Computed values

Compound, Symmetry, Method, Remark, Result, lab value
ZnMn2O4, I41/amd, r2SCAN+rVV10, -, enthalpy of formation -2.04 eV/atom, "formation enthalpy -1337 kJ/mol (hetaerolite, 298.15 K)"
wurtzite magnesium telluride, -, B3LYP, -, computed energy gap 3.58 eV, "band gap 3.49 eV (β, wurtzite, direct)"
K₂WO₄ (potassium wolframate), #12, LAK, -, computed energy gap 5.07 eV, -
tolbachite (CuCl2), C2/m, GGA-PBE, -, Cu spin moment 0.48 μ_B, "ordered moment 0.5 μB (for Cu, at 2 K, by neutron diffraction, on a powder)"
Ba2SmInSe5, Cmc21, BEEF-vdW, -, enthalpy of formation -1.68 eV/atom, -
langasite-type STGS, -, LDA, -, enthalpy of formation -3.00 eV/atom, -
K₂B₄O₇ (potassium tetraborate), #2, r2SCAN0, -, a-axis length 6.471 Å; b lattice parameter 9.558 Å; c-axis lattice parameter 10.350 Å; interaxial angle alpha 89.31 deg; β 77.36 deg; interaxial angle gamma 78.81 deg, -
Cr₂(SO₄)₃ (chromium(III) sulphate), #148, revPBE+D3, D3 may have made this false, a-axis length 8.215 Å; c-axis lattice parameter 22.297 Å, "a = 8.124, c = 21.944 Å (diffraction)"